Calculated properties

At the EAM (force field) level, Pd<sub>3</sub>Mg (space group I4/mmm) shows an average volume per atom of 16.0 Å³ per atom.
According to PET-MAD-S 1.6+D3(BJ) (machine-learned potential), KNbO3 (space group Pm-3m) has an average volume per atom of 12.7 Å³ per atom. In experiments on KNbO3 (P4mm), the volume is 12.98 Å³/atom (diffraction).
At the PET-OMat-S (machine-learned potential) level, Ba3Al2GeSi (space group Imm2) shows an average volume per atom of 32.1 Å³ per atom.
According to MACE-MPA-0 (machine-learned potential), KMg<sub>4</sub>PAs<sub>2</sub> (space group P4/mmm) has an average volume per atom of 24.6 Å³ per atom.
According to TPSS, MoW7 (space group P4/mmm) has an average volume per atom of 15.7 Å³ per atom.
At the DFT-HSE06 level, monoclinic indium niobate shows an average volume per atom of 12.0 Å³ per atom. In experiments on it, the volume is 11.96 Å³/atom (diffraction).
At the DFT-PBEsol level, ordered Hf<sub>1.5</sub>Ti<sub>0.5</sub>N (space group Amm2) ((001) biaxial strain, ε = +1%) shows an average volume per atom of 14.5 Å³ per atom.
At the DFT-PBEsol level, Sr<sub>6</sub>MoW<sub>3</sub>O<sub>18</sub> (space group R3) shows an average volume per atom of 13.3 Å³ per atom.
According to N12, In<sub>4</sub>ZrTe<sub>4</sub> (space group P-1) (-1% uniaxial strain parallel to [001]) has an average volume per atom of 30.0 Å³ per atom.
At the r²SCAN+D3(BJ) level, Pt<sub>3</sub>ZrTeSe<sub>7</sub> (space group P3m1) (at p = 2 GPa) shows an average volume per atom of 21.6 Å³ per atom.
At the rMS-RPBEl level, AuSb (space group P2<sub>1</sub>/m) shows an average volume per atom of 22.1 Å³ per atom.
According to DFT-r2SCAN, Pb2SeTe (space group Fd-3m) has an average volume per atom of 32.1 Å³ per atom.
At the HISS level, Y3PdIn5 (space group P-62m) shows an average volume per atom of 23.8 Å³ per atom.
At the DFT-r2SCAN level, CaLaAuZn (space group F-43m) shows an average volume per atom of 25.2 Å³ per atom.
At the DFT-r2SCAN level, ScOs<sub>2</sub>Ge<sub>2</sub> (space group I4/mmm) shows an average volume per atom of 17.0 Å³ per atom.
According to DFT-PBEsol, Al<sub>3</sub>PtCu<sub>4</sub> (space group P2/m) has an average volume per atom of 13.0 Å³ per atom.
At the SevenNet-0 (machine-learned potential) level, CaMgAg<sub>3</sub>AuIn<sub>2</sub> (space group R-3m) shows an average volume per atom of 20.9 Å³ per atom.
At the DFT-PBEsol level, K<sub>2</sub>H<sub>4</sub>FeS<sub>2</sub>O<sub>10</sub> (space group P-1) shows an average volume per atom of 11.7 Å³ per atom.
At the DFT-PBEsol level, RhPd (space group I4<sub>1</sub>/amd) (+2% uniaxial strain parallel to [001]) shows an average volume per atom of 14.1 Å³ per atom.
At the HSE06+D3 level, C<sub>2</sub>HCl<sub>5</sub> (space group P2<sub>1</sub>/c) shows an average volume per atom of 22.3 Å³ per atom.
At the PET-MAD-S 1.6+D3(BJ) (machine-learned potential) level, BaLa<sub>2</sub>Nb<sub>2</sub>O<sub>9</sub> (space group I4/mmm) (+0.5% uniaxial strain parallel to [100]) shows an average volume per atom of 13.9 Å³ per atom.
At the DFT-PBEsol level, Cd<sub>3</sub>HgS<sub>2</sub>Se<sub>2</sub> (space group R3m) ((11-20) biaxial strain, ε = -0.8%) shows an average volume per atom of 26.5 Å³ per atom.
According to rVV10, C<sub>6</sub>H<sub>16</sub>O<sub>4</sub>P<sub>2</sub> (space group P-1) (at p = 4 GPa) has an average volume per atom of 7.5 Å³ per atom. When C6H16O4P2 (P-1) at ambient pressure is measured, the volume is 9.21 Å³/atom (294 K, diffraction).
At the DFT-PBEsol level, Al<sub>3</sub>Sb<sub>2</sub>As (space group Cmcm) (-1.2% uniaxial strain parallel to [001]) shows an average volume per atom of 21.3 Å³ per atom.
At the MEAM (force field) level, 2H-silicon carbide (space group P6<sub>3</sub>mc) (B4-type starting model) shows an average volume per atom of 10.3 Å³ per atom. Experimentally, it has a volume of 10.34 Å³/atom (diffraction).
According to DFT-PBEsol, PrCoC<sub>2</sub> (space group Cc) has an average volume per atom of 12.3 Å³ per atom.
At the DFT-HSE06 level, CdHg<sub>2</sub>S<sub>2</sub>Se (space group R3m) shows an average volume per atom of 27.0 Å³ per atom.
According to MACE-MPA-0 (machine-learned potential), Ti2TaV3C4 (space group P-3m1) (at 16 GPa) has an average volume per atom of 10.9 Å³ per atom.
According to DFT-PBEsol, Cs<sub>3</sub>Cl<sub>2</sub>Br (space group P-6m2) (-0.8% uniaxial strain parallel to [0001]) has an average volume per atom of 42.4 Å³ per atom.
According to WC, MgZn<sub>2</sub> (space group C2/c) ((001) biaxial strain, ε = +0.5%) has an average volume per atom of 15.8 Å³ per atom. As measured, unstrained MgZn2 (P63/mmc) has a volume of 16.23 Å³/atom (diffraction).
According to DFT-r2SCAN, V<sub>4</sub>Ir<sub>4</sub>Zn<sub>3</sub>Cu (space group I4mm) has an average volume per atom of 13.5 Å³ per atom.
According to DFT-PBEsol, CoNiMn<sub>2</sub> (space group P-6m2) has an average volume per atom of 10.2 Å³ per atom.